Calculated properties

crystal	symmetry	system	theory	remark	result	expt.
WS<sub>2</sub>	-	vanadium incorporated on the W sublattice in a sheet, with 25% vanadium	DFT-PBEsol	-	electron work function 5.8 eV	-
TiSnPtSe6	Cm	-	PET-OMat-S+D3(BJ) (machine-learned potential)	without LO-TO splitting	ω<sub>max</sub>(Γ) 321 cm⁻¹	-
Ni<sub>4</sub>CuAl<sub>5</sub>	P4/m, tetragonal	point defect V<sub>Ni</sub><sup>0</sup>, 30 atoms per supercell	DFT-r2SCAN	-	near-Fermi-level density of states (DOS, window half-width ≈ 0.4 eV) 0.340 states/eV per atom	-
rutile TiO2	P42/mnm	(101) surface, 9.9 Å film	DFT-PBEsol	-	mean NN distance 1.836 Å; vertical distance between the film's topmost and bottommost nuclei 8.868 Å; minimum atomic pair distance r<sub>min</sub> 1.810 Å	-
CuInAl<sub>4</sub>S<sub>8</sub>	R3m, rhombohedral	-	DFT-PBE	-	unit-cell edge length a 7.174 Å; lattice constant c 17.78 Å	-
CoAgCu	I4mm, tetragonal	-	MACE-MPA-0 (machine-learned potential)	-	VRH shear modulus G 47.68 GPa; Young's modulus (Voigt–Reuss–Hill average) 126.3 GPa; C<sub>11</sub> 209.7 GPa; C<sub>12</sub> 60.49 GPa; C<sub>13</sub> 101.4 GPa; C<sub>33</sub> 139.7 GPa	-
NiAs-type MgTe	P6<sub>3</sub>/mmc, hexagonal	point defect Te<sub>i</sub><sup>0</sup>, 48 atoms per supercell	B3LYP	-	computed widest gap in the density of states around E<sub>F</sub> 2.470 eV; computed gap between the highest occupied and lowest unoccupied levels 2.470 eV	undoped MgTe (F-43m): band gap 3.5 eV (quoted in the Experimental column of Table 1)
YF<sub>3</sub>	P-3m1, trigonal	(10-10) facet, 17.0 Å thick layer	PET-OMAD-S (machine-learned potential)	-	γ<sub>surf</sub> 0.4 J/m^2	-